With r²SCAN, we obtain for CuZn$_2$Al (space group Pmmn, #59) a volume of 13.6 Å³/atom.

Calculations on LaScO$_3$ (space group P2$_1$/m, #11) with HSE06 yield a shortest interatomic contact of 1.984 angstrom.

Calculations on an Au atom occupying a Sn lattice site in Ag$_2$SnSiTe$_4$ (space group Fmm2, #42) (1/4 substitution) with PBEsol yield a density of electronic states g(E) within roughly 0.4 eV on either side of the Fermi level of 0.243 states/eV per atom.

Calculations on the (101) surface of Pd2AgCu3 (space group P4/mmm) (5.7 Å film) with PBEsol yield a density of electronic states g(E) within roughly 0.2 eV on either side of the Fermi level of 0.401 states/eV per atom.

With r²SCAN, we obtain for a Ga atom occupying a Pd lattice site in TaPd (space group P4/nmm, #129) (1/16 substitution) a substitution energy E$_{sub}$ of 0.55 eV.

Calculations on the Sr$_5$AgZn$_4$(110) surface (space group P4/mmm, #123) (10.7 Å thick film) with PBEsol yield a surface formation energy of 0.59 J/m^2.

With MS-PBEl, we obtain for Os$_4$Sb$_4$TeS$_3$ (space group P1, #1) (remark: doubtful: it includes the strain energy of another functional's geometry) a formation energy from the elements of -0.10 eV/atom.

With r²SCAN+SOC, we obtain for the Ti$_3$Pd$_4$(101) surface (space group I4/mmm, #139) (9.6 Å thick film) a work function φ of 4.08 eV.

Calculations on neutral Ni on the Al site (site 3 of 3) in Y$_2$NiAl$_8$ (space group P4/mmm, #123) (33-atom host supercell, chemical potentials taken from the elemental phases) with PBEsol yield an energy of formation of 0.30 eV.

Calculations on Nb4IrPd3Si4 (space group Pm) with HSE06 yield a density of electronic states g(E) within roughly 0.4 eV on either side of the Fermi level of 0.383 states/eV per atom.

Calculations on the MnGe(10$\bar{1}$0) surface (space group P6/mmm, #191) (7.2 Å thick film) with r²SCAN+rVV10 yield a density of electronic states g(E) within roughly 0.2 eV on either side of the Fermi level of 0.528 states/eV per atom, a spin polarisation in the vicinity of the Fermi level of -7.99 % and a maximum local spin moment of 3.123 μB.

Calculations on the (010) surface of Al2O3 (space group C2/c) (5.7 Å film) with rigid-ion Morse (force field) yield a surface formation energy of 2.30 J/m^2. Experimentally, Al2O3 (phase not stated) has a mean surface energy of 0.905 J/m² (face).

With r²SCAN, we obtain for CaLa$_2$O$_2$ (space group I4/mmm, #139) a lattice constant a of 4.131 angstrom, a cell parameter along the c axis of 18.32 angstrom, a mass per unit volume of 3.717 g/cm³, a nearest-neighbor distance averaged over all atoms of 2.728 angstrom and a shortest interatomic contact of 2.377 angstrom.

With HSE06, we obtain for the Ca$_2$HgSn(110) surface (space group Fm$\bar{3}$m, #225) (13.3 Å thick film) a calculated bandgap energy of 0.00 eV.

With r²SCAN, we obtain for the CoNiInSb(001) surface (space group P2$_1$, #4) (15.3 Å thick film) a surface formation energy of 0.50 J/m^2.

Calculations on Ta5Mo4 (space group I4/mmm) with PET-OMat-S (machine-learned potential) (remark: without LO-TO splitting) yield a top zone-centre optical mode of 237 cm^-1.

Calculations on a neutral Sn-on-S antisite (site 3 of 7) in Pb4Sn3S7 (space group Imm2) (28-atom cell) with r²SCAN yield a mean outward relaxation of the nearest neighbours around the defect of 0.044 angstrom and a largest host-atom relaxation distance of 0.282 angstrom.

With MACE-MPA-0+D3(BJ) (machine-learned potential), we obtain for VCdI4 (space group C2/m) a G$_{Hill}$ of 10.42 GPa, a modulus of elasticity (Hill average) of 26.18 GPa and a ν$_H$ of 0.257.

Calculations on a Se atom occupying a Te lattice site in MgTe$_2$ (space group Pnnm, #58) (1/32 substitution) with PET-OMat-S (machine-learned potential) yield a substitution energy E$_{sub}$ of -0.28 eV.

Calculations on ZrTiI$_5$Br (space group Cm, #8) with rev-vdW-DF2 yield a volume of 35.4 Å³/atom.

With r²SCAN+rVV10, we obtain for a Cd atom occupying a Tl lattice site in Tl$_2$ZrBr$_6$ (space group C2/m, #12) (1/8 substitution) a net μ$_{spin}$ per cell of 1 μB and a maximum local spin moment of 0.440 μB.

Calculations on a neutral vacancy on the Ni sublattice (site 3 of 4) in TiNi$_9$Sb$_2$ (space group P4/mmm, #123) (48 atoms/cell) with HSE06 yield a density of electronic states g(E) within roughly 0.4 eV on either side of the Fermi level of 0.412 states/eV per atom.

Calculations on neutral Mg on the Ge site in SrMgZn$_2$Ge$_2$ (space group P$\bar{3}$m1, #164) (24 atoms/cell) with HSE06 yield a density of electronic states g(E) within roughly 0.4 eV on either side of the Fermi level of 0.217 states/eV per atom.

Calculations on neutral Ga on the In site (site 7 of 7) in In$_7$GaSe$_6$S$_2$ (space group P3m1, #156) (48 atoms/cell) with LDA yield a calculated widest band gap in the vicinity of the Fermi level of 0.221 eV and a calculated occupied-unoccupied gap of 0.221 eV.

With PBEsol, we obtain for a Ta atom occupying a Ti lattice site in TiWCoPt (space group Pmmm, #47) (1/8 substitution) a density of electronic states g(E) within roughly 0.4 eV on either side of the Fermi level of 0.851 states/eV per atom.

With OFR2, we obtain for CaLaPd5As2 (space group P4/mmm) a density of electronic states g(E) within roughly 0.4 eV on either side of the Fermi level of 0.334 states/eV per atom.

With PBEsol, we obtain for GdBi$_2$O$_4$Cl (space group P4/mmm, #123) (with -3% equibiaxial strain applied parallel to (001)) a lattice constant a of 3.751 angstrom and a cell parameter along the c axis of 9.084 angstrom. When unstrained GdBi2O4Cl (P4/mmm) is measured, a = 3.876, c = 8.922 Å (diffraction).

With vdW-DF3-opt2, we obtain for the Ba$_4$Sr$_3$Ca$_2$(110) surface (space group C2/m, #12) (12.5 Å thick film) (remark: doubtful) a density of electronic states g(E) within roughly 0.2 eV on either side of the Fermi level of 1.418 states/eV per atom.

Calculations on the Mo$_3$Al$_8$(100) surface (space group C2/m, #12) (9.0 Å thick film) with HSEsol yield a work function φ of 4.08 eV.

With MACE-MPA-0 (machine-learned potential), we obtain for SiGe$_5$O$_{12}$ (space group Cm, #8) a formation energy from the elements of -1.96 eV/atom.

With r²SCAN+D3(BJ), we obtain for Ti4C3S (space group P63/mmc) a density of electronic states g(E) within roughly 0.4 eV on either side of the Fermi level of 0.267 states/eV per atom.

Calculations on the scheelite-type EuMoO$_4$(001) surface (8.6 Å thick film) with HSE06 yield a conduction band minimum below the vacuum level of 3.79 eV.